With BEEF-vdW, we obtain for Co8LiZn3Ge4 (space group I4/mmm, No. 139) a near-Fermi-level density of states (DOS, window half-width ≈ 0.4 eV) of 0.535 states/eV per atom.

Calculations on Rb3TiCl6 (space group R-3, No. 148) with PBEsol yield a bulk modulus B of 16 GPa.

Calculations on LaAg4Al2(1 0 0) surface (space group I4/mmm, No. 139) (10.4 Å film) with MS-B86bl (remark: doubtful) yield a near-Fermi-level density of states (DOS, window half-width ≈ 0.2 eV) of 0.501 states/eV per atom.

With r2SCAN+D3(BJ), we obtain for NbS2Br2 (space group C2/m, No. 12) a computed band gap of 1.63 eV.

With r2SCAN+rVV10, we obtain for Ni3Au2In2(0001) surface (space group R-3m, No. 166) (20.0 Å film) a computed band gap of 0.00 eV.

Calculations on UHg2(11-20) surface (space group P6/mmm, No. 191) (10.1 Å film) with r2SCAN (remark: doubtful: it includes the strain energy of another functional's geometry) yield a surface energy γ of 0.90 J m⁻².

Calculations on a Gd_La center in rhombohedral LaGaO3 (space group R-3c, No. 167) (1 in 8) with DD-RSH-CAM yield a computed largest gap near E_F of 6.813 eV, a computed energy gap between occupied and unoccupied states of 6.813 eV, a net spin magnetic moment per cell of 7 μ_B and a largest local spin magnetic moment μ_spin of 6.995 μ_B. Measurements on undoped LaGaO3 (Pnma) find a band gap of 4.4 eV.

Calculations on the (10-11) surface of Cu3Ge (space group P63/mmc) (12.2 Å film) with LDA (VWN) (remark: doubtful: it includes the strain energy of another functional's geometry) yield a surface energy γ of 1.55 J m⁻².

With PBEsol, we obtain for Si3Ge2Sn(1 0 0) surface (space group I-4m2, No. 119) (4.0 Å film, hydrogen-capped) an E_vac − E_VBM of 4.60 eV.

Calculations on HgZn4S4Se (space group Imm2, No. 44) with r2SCAN yield an electron effective mass m* of 0.16 mₑ.

With HSE03, we obtain for Sr6RhSb2(10-10) surface (space group P-62m, No. 189) (15.0 Å film) a computed band gap of 0.00 eV.

Calculations on a Pb_Ga center (site 1 of 2) in InGa2Al3Sb6 (space group Pm, No. 6) (1 in 8) with r2SCAN (remark: doubtful) yield a substitutional energy of 1.21 eV.